Simulation summary

ZnPb₂Cd₂Se₅ in No. 160 by DFT-LDA → volume 29.6 Å³ per atom
CuZnPb₄O₆ in No. 12 by r2SCAN meta-GGA → volume 15.6 Å³ per atom
TiVRhPt in Pmmm by HISS → volume 14.2 Å³ per atom
FeB-type manganese monoboride in No. 62, (100)-plane biaxial strain: +1% by r2SCAN meta-GGA → volume 8.4 Å³ per atom [observed: unstrained MnB (Pnma): volume = 8.59 Å³/atom (300 K, diffraction)]
ferroelectric orthorhombic zirconium dioxide by PET-OMat-S (machine-learned potential) → volume 11.6 Å³ per atom [observed: volume = 11.28 Å³/atom (diffraction)]
GaRh₂Ta in No. 139 by HSE06 hybrid DFT → volume 14.6 Å³ per atom
W5Pb in Cmmm by r2SCAN meta-GGA → volume 16.9 Å³ per atom
ScGaN2 in R-3m, at 7.5 GPa by GGA-PBEsol → volume 9.9 Å³ per atom
KGe₂H₃O₅ in No. 1 by MACE-MPA-0 (machine-learned potential) → volume 15.1 Å³ per atom
PtIr₅ in No. 65, (001)-plane biaxial strain: +2% by r2SCAN meta-GGA → volume 14.7 Å³ per atom
ordered Sc₀.₂₅Ga₀.₅Al₀.₂₅N in No. 111 by GGA-PBEsol → volume 11.8 Å³ per atom
ZnNaCsS₂ in No. 119 by LDA+U → volume 23.6 Å³ per atom